Computed values

We ran PET-OMat-S (machine-learned potential) on LaTaN₂Se (P4mm, no. 99) and found that its volume is 19.2 Å³ per atom. We ran PET-OMAD-S+D3(BJ) (machine-learned potential) on Al₃Tl₂P₃S₃ (Pm, no. 6) and found that its volume is 22.5 Å³ per atom. When Pb4GeTe5 (I4/mmm) is calculated with MACE-MPA-0 (machine-learned potential), the volume is 33.9 Å³ per atom. When L12 TaCo3 (Pm-3m) is calculated with HSE, the volume is 11.5 Å³ per atom. In experiments on it, the volume is 12.36 Å³/atom (diffraction).